Task: estimate the MACE-MPA-0 (machine-learned potential) result for Zn3HgBeTe5 (Imm2).
Answer: ΔEf -0.39 eV atom⁻¹

Q: What does rVV10 give for a sheet of BiTe2Br4 (P-1) (1 layer)?
A: The ionization potential is 6.45 eV.

Q: What does r2SCAN+rVV10 give for CuCo4Ti5 (P4/mmm)?
A: The atomic volume is 13.4 Å³/atom.

Task: estimate the HISS result for the (010) face of RuNiLa2O6 (P21/c) (11.3 Å thick layer).
Answer: EA 3.27 eV

Task: estimate the GFN1-xTB (tight binding) result for a Zr-for-Ti substitution (ZrTi) in a sheet of TiS2 (sublattice concentration 1/12).
Answer: theoretical largest eigenvalue gap in the neighborhood of the Fermi level 0.513 eV and theoretical E_LUMO − E_HOMO 0.513 eV

Task: estimate the HSE result for the (100) surface of K3VO4 (I-42m) (11.1 Å film).
Answer: E_surf 0.29 J/m2

Q: What does HSE give for a Sb-for-Sn substitution (SbSn) (next to 1 Pt and 1 Sn) in Sn3PtSr3 (P-1) (sublattice concentration 1/12)?
A: The N(E) within ~0.4 eV of EF is 0.323 states/eV per atom.

Task: estimate the GGA-PBEsol result for V4CuTe8 (F-43m) (remark: without LO-TO splitting).
Answer: highest phonon wavenumber at q = 0 (without LO–TO splitting) 280 cm-1

Task: estimate the HSE06+D3(BJ) result for a Cd-for-Ga substitution (CdGa) (site 2 of 2) in GaInSe2 (Pmm2) (sublattice concentration 1/8).
Answer: theoretical largest eigenvalue gap in the neighborhood of the Fermi level 0.951 eV and theoretical E_LUMO − E_HOMO 0.000 eV

Task: estimate the r2SCAN+rVV10 result for the (001) surface of LaCrS3 (Pnma) (13.0 Å film).
Answer: ionization potential 4.84 eV

Q: What does GGA-PBEsol give for Hf9Zr13Ta2N24 (P31m) (middle pair)?
A: The N(E) within ~0.4 eV of EF is 0.272 states/eV per atom.

Q: What does vdW-DF2 give for an As-for-P substitution (AsP) (4-fold site) in Cu2BaP2 (Cmme) (sublattice concentration 1/12)?
A: The N(E) within ~0.4 eV of EF is 0.369 states/eV per atom.

Task: estimate the HSEsol result for keithconnite (Pd20Te7).
Answer: N(E) within ~0.4 eV of EF 0.316 states/eV per atom

Q: What does PET-OMat-S (machine-learned potential) give for Al8Cu2Pt2Ca3Sr (Cm)?
A: The ΔEf is -0.58 eV atom⁻¹.

Task: estimate the PET-OMat-S (machine-learned potential) result for Ni2PdPtSi2 (P4mm).
Answer: atomic volume 12.9 Å³/atom

Task: estimate the GGA-PBEsol result for the (100) face of Fe2UCSi (Cmcm) (7.3 Å thick layer).
Answer: N(E) within ~0.2 eV of EF 1.334 states/eV per atom, spin polarisation near the Fermi level 30.71 % and max. atomic spin moment ms 1.615 μB

Q: What does HSE06+D3(BJ) give for a 2D sheet of Sn2O3 (C2/m) (thickness of 2 layers)?
A: The theoretical bandgap is 2.49 eV.

Task: estimate the r²SCAN result for Sr5BiAs2 (I4/mcm).
Answer: N(E) within ~0.4 eV of EF 0.290 states/eV per atom

Q: What does TASK give for a Cu-for-Mg substitution (CuMg) (4-fold site) in Mg2Ge3O8 (P63mc) (sublattice concentration 1/4)?
A: The total magnetic moment per cell is 0.995 μB and the max. atomic spin moment ms is 0.665 μB.

Q: What does r²SCAN give for neutral antisite Ta on the W sublattice (TaW) in WNbTa2C3 (R3m) (28-atom cell, chemical potentials of the pure elements)?
A: The E_f is -1.16 eV.

Task: estimate the r²SCAN result for I substituting for Se in K2HgGeSe4 (I-42m) (1 in 16).
Answer: cell parameter a 8.099 angstrom, lattice constant c 6.977 angstrom, mean dopant–neighbour distance over the 2 closest atoms 3.114 angstrom and relative variation of the volume per atom 2.049 %

Task: estimate the r²SCAN result for Ir substituting for Ge in kesterite Cu2ZnGeS4 (I-4) (1 in 4) (remark: doubtful).
Answer: theoretical largest eigenvalue gap in the neighborhood of the Fermi level 0.388 eV
In the lab, undoped Cu2ZnGeS4 (I-4) shows a band gap of 2.25 eV (single crystal, spectroscopic ellipsometry at room temperature).

Q: What does r²SCAN give for a neutral native Al interstitial (Al_i) in Al4Co2Rh (R-3m) (28-atom host supercell)?
A: The displacement d_max of the most displaced host atom is 2.751 angstrom.

Q: What does r²SCAN give for a neutral Si interstitial in La2CuSi (R3m) (32-atom cell)?
A: The N(E) within ~0.4 eV of EF is 0.683 states/eV per atom.